DFT results

When YScCSe in P$\bar{6}$m2 is calculated with HSE06, the calculated minimum vertical gap between the valence and conduction bands is 1.18 eV, the calculated band gap with SOC is 0.23 eV and the calculated smallest direct gap including spin–orbit coupling (SOC) is 1.17 eV.
We ran HSE06 on MnTcBr$_{6}$ in P$\bar{3}$1m and found that its calculated minimum vertical gap between the valence and conduction bands is 2.28 eV.
When PbMgCoF$_{6}$ in P$\bar{3}$1c is calculated with HSE06, the calculated minimum vertical gap between the valence and conduction bands is 5.08 eV and the calculated band gap with SOC is 5.01 eV.
When Cs$_{2}$RbAlH$_{6}$ in Fm$\bar{3}$m is calculated with HSE06, the calculated minimum vertical gap between the valence and conduction bands is 4.26 eV and the calculated band gap with SOC is 3.86 eV.
We ran HSE06 on MgRu$_{2}$O$_{6}$ in P$\bar{3}$1m and found that its calculated minimum vertical gap between the valence and conduction bands is 2.00 eV.
When TlZnInS$_{3}$ in P2$_{1}$/m is calculated with HSE06, the calculated minimum vertical gap between the valence and conduction bands is 2.55 eV, the calculated band gap with SOC is 2.08 eV and the calculated smallest direct gap including spin–orbit coupling (SOC) is 2.48 eV.
When Ni2In-type CaF$_{2}$ is calculated with GW (G0W0 from r2SCAN), the calculated minimum vertical gap between the valence and conduction bands is 10.62 eV, the Z$_{VBM}$ is 0.80 and the quasiparticle renormalization factor Z at the CBM is 0.88. Experimentally, CaF2 (Fm-3m) has a smallest direct gap of 12.1 eV (far-UV reflectance).
We ran r2SCAN+U on RbUCl$_{5}$ in C2/c and found that its calculated minimum vertical gap between the valence and conduction bands is 1.98 eV and its calculated band gap with SOC is 1.85 eV.
We ran HSE06 on BaCeAuSe$_{2}$S in Cmcm and found that its calculated minimum vertical gap between the valence and conduction bands is 2.36 eV.
When Ca$_{13}$Y$_{6}$F$_{43}$ in R3 is calculated with HSE06, the calculated minimum vertical gap between the valence and conduction bands is 2.42 eV.
We ran HSE06 on Sb$_{2}$SeS$_{2}$ in R$\bar{3}$m and found that its calculated minimum vertical gap between the valence and conduction bands is 0.88 eV, its calculated band gap with SOC is 0.76 eV and its calculated smallest direct gap including spin–orbit coupling (SOC) is 0.76 eV. In experiments on Sb2SeS2 (alloy, Pnma), the band gap is 1.42 eV (film, optical transmission).
We ran HSE06 on C$_{15}$H$_{12}$CrN$_{2}$O$_{2}$S$_{2}$ in P$\bar{1}$ and found that its calculated minimum vertical gap between the valence and conduction bands is 3.13 eV and its calculated band gap with SOC is 3.05 eV.
When BaCr$_{2}$Se$_{4}$ in Pmmn is calculated with r2SCAN+rVV10, the calculated minimum vertical gap between the valence and conduction bands is 1.34 eV.
When SrCa7Mn5Ti3O22 in P1 is calculated with HSE06, the calculated minimum vertical gap between the valence and conduction bands is 1.73 eV.
When Gd$_{3}$BiO$_{4}$I$_{4}$ in Amm2 is calculated with HSE06, the calculated minimum vertical gap between the valence and conduction bands is 3.99 eV and the calculated band gap with SOC is 3.07 eV.
We ran HSE06 on Ba$_{2}$ScCl$_{7}$ in P2$_{1}$ and found that its calculated minimum vertical gap between the valence and conduction bands is 5.06 eV and its calculated band gap with SOC is 5.06 eV.
We ran HSE06 on NaYPuBr$_{6}$ in P$\bar{3}$1c and found that its calculated minimum vertical gap between the valence and conduction bands is 1.46 eV.
We ran HSE06 on Fr$_{3}$BeH$_{5}$ in I4/mcm and found that its calculated minimum vertical gap between the valence and conduction bands is 3.41 eV, its calculated band gap with SOC is 3.33 eV and its calculated smallest direct gap including spin–orbit coupling (SOC) is 3.38 eV.
When YScSe3 in Pnma is calculated with HSE06, the calculated minimum vertical gap between the valence and conduction bands is 2.37 eV and the calculated band gap with SOC is 2.07 eV.
We ran r2SCAN+rVV10 on C$_{20}$H$_{17}$NO in P$\bar{1}$ and found that its calculated minimum vertical gap between the valence and conduction bands is 3.19 eV.
We ran HSE06 on Fe2InBr8 in Cm and found that its calculated minimum vertical gap between the valence and conduction bands is 1.59 eV.
We ran HSE06 on CuNiRhS4 in Imma and found that its calculated minimum vertical gap between the valence and conduction bands is 0.55 eV, its calculated band gap with SOC is 0.08 eV and its calculated smallest direct gap including spin–orbit coupling (SOC) is 0.53 eV.
When Th(SO$_{4}$)$_{2}$·9H$_{2}$O in P2$_{1}$/m is calculated with r2SCAN+rVV10, the calculated minimum vertical gap between the valence and conduction bands is 5.70 eV and the calculated band gap with SOC is 5.62 eV.
We ran HSE06 on Cd(NH$_{3}$)$_{2}$S in C2/c and found that its calculated minimum vertical gap between the valence and conduction bands is 3.56 eV and its calculated band gap with SOC is 2.91 eV.
We ran HSE06 on Rb$_{3}$Ce$_{2}$SnS$_{6}$ in C2/m and found that its calculated minimum vertical gap between the valence and conduction bands is 0.40 eV.
When LiOsWO$_{6}$ in P4$_{2}$nm is calculated with HSE06, the calculated minimum vertical gap between the valence and conduction bands is 2.07 eV.
We ran HSE06 on MnAl$_{2}$TeO$_{8}$ in Cmmm and found that its calculated minimum vertical gap between the valence and conduction bands is 3.01 eV and its calculated band gap with SOC is 2.95 eV.
We ran HSE06 on Ba$_{2}$SrTi$_{2}$O$_{7}$ in I4/mmm and found that its calculated minimum vertical gap between the valence and conduction bands is 3.60 eV and its calculated band gap with SOC is 3.45 eV.
We ran r²SCAN on Cs$_{3}$NaOs$_{2}$O$_{9}$ in P6$_{3}$/mmc and found that its calculated minimum vertical gap between the valence and conduction bands is 0.24 eV and its calculated band gap with SOC is 0.17 eV.
We ran HSE06 on NH4Li2Be2F7 in Pnma and found that its calculated minimum vertical gap between the valence and conduction bands is 9.62 eV and its calculated band gap with SOC is 9.62 eV.
We ran HSE06 on C$_{4}$H$_{7}$AsO$_{2}$S$_{2}$ in Fdd2 and found that its calculated minimum vertical gap between the valence and conduction bands is 4.39 eV and its calculated band gap with SOC is 4.35 eV.
When rutile (TiO$_{2}$) is calculated with GW (G0W0 from r2SCAN), the calculated minimum vertical gap between the valence and conduction bands is 3.38 eV, the Z$_{VBM}$ is 0.72 and the quasiparticle renormalization factor Z at the CBM is 0.73. In experiments on it, the smallest direct gap is 3.2 eV (rutile).